DFT results

formula & symmetry & case & theory & remark & result & experiment \\
\hline
Cd$_2$Au$_2$La & I4/mmm & - & MACE-MPA-0 (machine-learned potential) & without LO-TO splitting & maximum zone-center phonon frequency (no LO-TO splitting) 133 cm⁻¹ & - \\
stannite CZGS & - & +3% uniaxial strain along [001], other dimensions held & HSE06 hybrid DFT & - & calculated energy gap 1.7 eV & unstrained Cu2ZnGeS4 (stannite, I-42m): band gap 2.25 eV (300 K, direct) \\
PdV$_2$Si$_2$ & P4/mbm & - & SevenNet-l3i5 (machine-learned potential) & without LO-TO splitting & maximum zone-center phonon frequency (no LO-TO splitting) 450 cm⁻¹ & - \\
YBaSe$_2$H & P4/mmm & - & GLLB-SC & - & orientationally averaged effective hole mass (harmonic average) 0.511 m_e & - \\
Ru$_7$V & Fm$\bar{3}$m & - & optB86b-vdW & doubtful: it includes the strain energy of another functional's geometry & ΔH$_f$ 0.0 eV atom⁻¹ & - \\
BiSbSe3 & C2/m & - & HSE06+D3 & - & V/N 29 Å3/atom & - \\
La$_8$As$_2$Sb$_2$SeS$_3$ & C2/m & - & HISS & - & calculated energy gap 0.0 eV & - \\
C$_6$NH$_6$Br$_3$ & P2$_1$/m & -2% biaxial strain in the (001) plane & rev-vdW-DF2 & - & V/N 14 Å3/atom & unstrained C6NH6Br3 (P21/m): volume 14.00 Å³/atom (133 K, diffraction) \\
ZrRu2Sn & Fm-3m & - & SCAN & doubtful: the gap is so narrow that the bands may be crossed or inverted & calculated smallest direct gap 0.205 eV & - \\
Pt$_4$WSSe$_9$ & P3m1 & - & rev-vdW-DF2 & - & electronic density of states near the Fermi level (within about 0.4 eV) 0.336 states/eV per atom & - \\
La$_2$CaBa$_3$N$_4$ & Pm & at 6 GPa & WC & - & electronic density of states near the Fermi level (within about 0.2 eV) 0.306 states/eV per atom & - \\
Ti5Nb4Al & P4/mmm & - & PET-OMAD-S (machine-learned potential) & - & frequency of the lowest Γ-point optical mode (negative values denote imaginary frequencies) 38.33 cm⁻¹ & - \\